Computed values

1. Ga3AlS4F4 (P3m1): rVV10 second-order elastic constant C33 40.94 GPa, second-order elastic constant C44 11.51 GPa, maximum zone-centre vibrational frequency of the computational cell 775.1 cm-1, enthalpy of mixing ΔH_mix from the P3m1 end members GaSF and AlSF 0.852 meV atom⁻¹, ν_VRH 0.280
2. hafnium selenide Hf3Se2 (I4/mmm): DFT-LDA second-order elastic constant C33 69.36 GPa, second-order elastic constant C44 46.60 GPa, ν_VRH 0.217
3. intermetallic ZrTa2Ga4 (I4/mmm): GGA-PBEsol second-order elastic constant C33 284.9 GPa, second-order elastic constant C44 80.78 GPa, ν_VRH 0.252, polycrystalline P-wave velocity 5.131 km/s, S-wave velocity of the polycrystalline material 2.957 km/s, ΘD (elastic) 382.6 K
4. hafnium molybdenum titanium nitride HfMoTiN3 (P-3m1): GGA-PBEsol second-order elastic constant C33 441.5 GPa, second-order elastic constant C44 213.9 GPa, ν_VRH 0.301, polycrystalline P-wave velocity 7.058 km/s, S-wave velocity of the polycrystalline material 3.764 km/s, ΘD (elastic) 577.5 K
5. magnesium palladium arsenide MgPd5As (P4/mmm): HSE06 hybrid DFT second-order elastic constant C33 207.5 GPa, second-order elastic constant C44 65.83 GPa, ν_VRH 0.320, polycrystalline P-wave velocity 4.855 km/s, S-wave velocity of the polycrystalline material 2.496 km/s, ΘD (elastic) 332.5 K
6. RbZnAlBr6 (P312): GGA-PBEsol second-order elastic constant C33 18.51 GPa, second-order elastic constant C44 5.92 GPa, ν_VRH 0.310, polycrystalline P-wave velocity 2.691 km/s, S-wave velocity of the polycrystalline material 1.413 km/s, ΘD (elastic) 147.8 K
7. CdGeAs2 (P-4m2): r2SCAN meta-GGA second-order elastic constant C33 97.31 GPa, second-order elastic constant C44 35.58 GPa, ν_VRH 0.311, polycrystalline P-wave velocity 4.177 km/s, S-wave velocity of the polycrystalline material 2.187 km/s, ΘD (elastic) 247.7 K [measured: CdGeAs2 (I-42d): Poisson's ratio 0.315, longitudinal speed of sound 3.78 km/s; CdGeAs2 (chalcopyrite, I-42d): Debye temperature 241 K (calorimetric, 0 K value, low-temperature specific heat)]
8. cobalt zinc germanide Co2ZnGe2 (P-3m1): GGA-PBEsol second-order elastic constant C33 349.8 GPa, second-order elastic constant C44 54.92 GPa, directionally averaged bare plasma frequency 4.579 eV, ωp (basal plane) 5.029 eV, Drude plasma frequency for light polarized along c 3.510 eV, orientation-averaged ρλ product 10.20 10⁻¹⁶ Ω m²